Calculated properties

hexagonal GdO in P6₃/mmc, #194, (112̄0) surface
functional: r2SCAN+rVV10
surface energy: 1.30 J/m²

triclinic Ta₃AuBi₁₂O₂₈ in P1, #1
functional: HSE
calculated band gap: 1.97 eV

rhombohedral WAc₆O₁₂ in R3̄, #148
functional: HSE
calculated band gap: 4.43 eV

monoclinic ordered Zr₀.₅Ti₀.₅O₂ in P2/c, #13
functional: r²SCAN
bulk modulus: 203 GPa
expt.: Zr0.5Ti0.5O2 (columbite-type (alpha-PbO2), disordered cations, Pbcn): bulk modulus = 144 GPa (ceramic, 300 K, high-pressure x-ray diffraction)

hexagonal Sc₇Pb₂N₆ in P6₃/mmc, #194, (0001) surface
functional: r2SCAN+rVV10
work function: 4.55 eV

tetragonal Ir₃RuMn₂ in P4/mmm, #123, (102) surface
functional: r²SCAN
surface energy: 2.64 J/m²

SiNF in Pca21, interstitial Na
functional: r2SCAN+rVV10, against HSE06's band edges
defect's donor level, below the conduction-band bottom: 1.78 eV
defect's acceptor level, above the valence-band top: 5.54 eV
defect's deepest level, from the nearer band edge: 1.78 eV

Sc5Pd4Pt5ZnSn4 in Imm2
functional: r²SCAN
net magnetic moment: 0.00 μB per atom

tetragonal ordered Ba₀.₂Ca₀.₈O in I4/m, #87
functional: r²SCAN
volume: 15.4 Å³ per atom

tetragonal Hf₅Pb₃Si₈O₃₂ in P4̄m2, #115, (100) surface
functional: r2SCAN+rVV10
surface energy: 1.21 J/m²

trigonal MnLi₂Te₂ in P3̄m1, #164
functional: r²SCAN
calculated band gap: 1.65 eV

rhombohedral MnZrB₂O₆ in R3̄, #148, interstitial H atom
functional: r2SCAN+U
binding energy of one added H atom: -2.63 eV
volume that one added H atom takes up: 7.3 Å³
change of the cell's net moment with one H atom added: 1 μB

hexagonal Be₂Mo in P6₃/mmc, #194
functional: r²SCAN
energy of the cheapest swap of two unlike atoms: 4.29 eV

SrSiO3 in Pm-3m
functional: r²SCAN
bulk modulus: 229 GPa
expt.: bulk modulus = 211 GPa (diamond-anvil cell P-V data)

orthorhombic In₂BaTe₂Se₂ in Pnma, #62
functional: HSE
calculated least direct gap: 0.49 eV
calculated band gap with spin-orbit coupling: 0.29 eV

orthorhombic ZnCu₂SiTe₄ in Pmn2₁, #31, interstitial H atom
functional: r2SCAN, against HSE06's band edges
defect's donor level, below the conduction-band bottom: 0.94 eV
defect's acceptor level, above the valence-band top: 0.23 eV
defect's deepest level, from the nearer band edge: 0.23 eV
formation energy of interstitial H⁺ at the valence-band top: 1.54 eV